DFT results

[PBE+D3(BJ)] Hf2SSe3 (P3m1), -1% biaxial strain in the (0001) plane: unit-cell parameter a = 3.655 Å, lattice constant c = 12.06 Å, calculated density = 7.449 g/cm^3, mean nearest-neighbour distance = 2.619 Å, min. Hf–1NN distance = 2.537 Å, maximum distance from Hf to its first-shell neighbors = 2.670 Å
[r2SCAN+D3(BJ)] H₄ScNF₄ (#140), pressure: 2 GPa: unit-cell parameter a = 5.397 Å, lattice constant c = 13.05 Å, calculated density = 2.427 g/cm^3, mean nearest-neighbour distance = 1.505 Å, min. Sc–1NN distance = 1.974 Å, maximum distance from Sc to its first-shell neighbors = 2.007 Å
[DFT-PBE] GeSi₂ (#8), uniaxial strain ∥ [010]: +0.8%: unit-cell parameter a = 10.91 Å, length of lattice vector b = 3.960 Å, lattice constant c = 12.98 Å, calculated density = 3.050 g/cm^3, mean nearest-neighbour distance = 2.381 Å, min. Ge–1NN distance = 2.417 Å
[DFT-PBE] hexagonal La₂O₃, uniaxial strain ∥ [0001]: -2%: unit-cell parameter a = 3.958 Å, lattice constant c = 6.059 Å, calculated density = 6.583 g/cm^3, mean nearest-neighbour distance = 2.445 Å, min. La–1NN distance = 2.375 Å, maximum distance from La to its first-shell neighbors = 2.728 Å; vs lab value: unstrained La2O3 (P-3m1): a = 3.938 Å; unstrained La2O3 (hexagonal, P-3m1): density = 6.51 g/cm³ (X-ray)
[DFT-PBEsol] K₂TaNbO₆ (#6), uniaxial strain ∥ [001]: +1.5%: unit-cell parameter a = 3.983 Å, length of lattice vector b = 3.969 Å, lattice constant c = 8.107 Å, calculated density = 5.806 g/cm^3, mean nearest-neighbour distance = 2.099 Å, min. O–1NN distance = 1.895 Å
[DFT-PBEsol] K2GeF6 (P-3m1), +1.5% uniaxial strain along [0001]: unit-cell parameter a = 5.615 Å, lattice constant c = 4.715 Å, calculated density = 3.416 g/cm^3, mean nearest-neighbour distance = 2.046 Å, min. Ge–1NN distance = 1.820 Å, maximum distance from Ge to its first-shell neighbors = 1.820 Å; vs lab value: unstrained K2GeF6 (P-3m1): a = 5.62, c = 4.65 Å (Debye-Scherrer X-ray powder diffraction), density = 3.32 g/cm³
[DFT-r2SCAN] SiSn (#156): unit-cell parameter a = 4.224 Å, lattice constant c = 21.07 Å, calculated density = 4.492 g/cm^3, mean nearest-neighbour distance = 2.532 Å, minimum pair distance r_min around Sn sites = 2.589 Å
[DFT-PBE] BaCaTi₂O₆ (#44): unit-cell parameter a = 5.654 Å, length of lattice vector b = 7.848 Å, lattice constant c = 5.807 Å, calculated density = 4.758 g/cm^3, mean nearest-neighbour distance = 2.016 Å
[DFT-PBE] WMoRu₆ (#187), uniaxial strain ∥ [11̄00]: -0.75%: unit-cell parameter a = 5.471 Å, lattice constant c = 4.367 Å, calculated density = 12.94 g/cm^3, mean nearest-neighbour distance = 2.696 Å, min. Ru–1NN distance = 2.695 Å, maximum distance from Ru to its first-shell neighbors = 2.766 Å
[DFT-r2SCAN] stannite-type Cu₂ZnGeSe₄, pressure: 4 GPa: unit-cell parameter a = 5.483 Å, lattice constant c = 11.01 Å, calculated density = 5.831 g/cm^3, mean nearest-neighbour distance = 2.364 Å, average of the 4 shortest interatomic distances from the Ge site = 2.379 Å; vs lab value: Cu2ZnGeSe4 (I-42m) at ambient pressure: a = 5.61 Å (reported as stannite, Cu/Zn disorder likely, X-ray diffraction); Cu2ZnGeSe4 (stannite, I-42m) at ambient pressure: density = 5.52 g/cm³ (X-ray)
[DFT-PBEsol] WSeTe, ultrathin sheet: unit-cell parameter a = 3.387 Å, length of lattice vector b = 5.847 Å, mean nearest-neighbour distance = 2.586 Å, thickness excluding van der Waals radii = 3.668 Å
[DFT (LDA)] Ta2PdS6, sheet: unit-cell parameter a = 3.210 Å, length of lattice vector b = 17.87 Å, mean nearest-neighbour distance = 2.379 Å, thickness excluding van der Waals radii = 3.648 Å, min. S–1NN distance = 2.314 Å, maximum distance from S to its first-shell neighbors = 2.573 Å